As measured, BN (hexagonal (h-BN), P63/mmc) has a smallest direct gap of 6.45 eV (film, doped, 300 K, photocurrent excitation spectroscopy). HSE predicts that BN (space group F-43m) (-0.5% uniaxial strain along [111]) has a theoretical E_g^dir of 10.47 eV. r²SCAN+D3(BJ) gives rhombohedral LaCl₂I (space group R3̄m) a directionally averaged hole effective mass (harmonic mean) of 1.490 m0. r²SCAN predicts that Be4TeO3 (space group P-43m) (remark: doubtful: the cell and its end members may not have kept one structure) has an excess enthalpy over a mechanical mixture of F4̄3m BeTe and F4̄3m BeO of 801.0 meV atom⁻¹. optPBE-vdW predicts that orthorhombic Nb₃Ru₆InGa₂ (space group Immm) has a DOS near E_F (about ±0.4 eV) of 0.207 states/eV per atom and an excess enthalpy over a mechanical mixture of Fm3̄m NbRu₂Ga and Fm3̄m NbRu₂In of 8.174 meV atom⁻¹. r²SCAN predicts that orthorhombic Ga₅P₂As₃ (space group Imm2) has a directionally averaged hole effective mass (harmonic mean) of 0.198 m0. SevenNet-0 (machine-learned potential) predicts that cubic LiTcF₆ (space group Fm3̄m) has a bulk elastic modulus of 28 GPa. DFT-LDA predicts that tetragonal YScV₂O₈ (space group I4̄) ((001) in-plane biaxial strain of -0.75%) has a theoretical band gap E_g of 2.41 eV. GGA-PBEsol gives trigonal BaTiV₂O₈ (space group P3̄m1) an atomic volume of 15.3 Å3/atom. SOGGA predicts that cubic VWCr₂ (space group Fm3̄m) has a lowest optical-branch frequency at the BZ center (negative for an imaginary mode) of 241.1 cm⁻¹. PET-OMAD-S (machine-learned potential) gives Ta2NbWRu2 (space group Cmmm) (+1.5% uniaxial strain along [001]) a strain energy per atom of 2.272 meV atom⁻¹ and a σ (uniaxial, tension positive) of 3.109 GPa. PET-OMat-S (machine-learned potential) predicts that rhombohedral GaAlO₃ (space group R3c) has a κ_l,avg (300 K) of 13.31 W m⁻¹ K⁻¹, a basal-plane (⊥ c) lattice thermal conductivity at T = 300 K of 12.34 W m⁻¹ K⁻¹, a lattice thermal conductivity κ_L along c at 300 K of 15.25 W m⁻¹ K⁻¹ and a mean κ_lat of the monoisotopic crystal at T = 300 K of 13.41 W m⁻¹ K⁻¹. SG4 predicts that trigonal La₃Sb₂Te (space group P3̄m1) has an enthalpy of formation of -1.40 eV atom⁻¹. PET-OMat-S (machine-learned potential) gives orthorhombic Mg₂Cd₂S₃Te (space group Cmmm) a bulk elastic modulus of 67 GPa. DSH gives Sr2HgO3 (space group R-3m) (on the lattice of Ba2HgO3) a theoretical E_g^dir of 4.521 eV. HSE12 predicts that orthorhombic LaPt₂ZnAg (space group F222) has a theoretical band gap E_g of 0.00 eV. SevenNet-l3i5 (machine-learned potential) gives tetragonal KCaAs (space group P4/nmm) a C44 of 6.69 GPa, a ν_VRH of 0.293, a longitudinal wave velocity of the polycrystalline aggregate of 3.612 km s⁻¹, a transverse elastic wave velocity in the polycrystal of 1.955 km s⁻¹ and an elastic Debye temperature θ_D of 200.8 K.